First-principles data

Within HISS, HgIn4As4S in R3m is found to have a computed smallest direct gap of 0.718 eV and a hole mass (harmonic mean over directions) of 0.120 m_e.
Within DFT (LDA), Lu₃AgO₆ in P2/m, no. 10 is found to have a computed smallest direct gap of 0.871 eV.
Within LDA+U, Ni2GeO6 in C2/m (on the lattice of Pd2GeO6) is found to have a computed smallest direct gap of 0.853 eV.
Within hybrid DFT (HSE06), Cu2ZnGeTe4 in I-4 is found to have a computed smallest direct gap of 0.732 eV.
SnGeSe4 in C2/m (+0.75% biaxial strain in the (100) plane) was studied in HSE06+D3(BJ), where its computed smallest direct gap equals 1.032 eV.
HfPtS₂Se₂ in C2/m, no. 12 was studied in HISS+SOC, where its computed smallest direct gap equals 1.491 eV.
Within DFT (LDA), alpha-quartz SiO2 in P3221 is found to have a computed smallest direct gap of 6.043 eV. When SiO2 (P42/mnm) is measured, the optical gap is 8.75 eV (single crystal, 290 K, optical absorption threshold).
Within sX-LDA, CsGeAs in P3m1, no. 156 is found to have a computed smallest direct gap of 0.540 eV.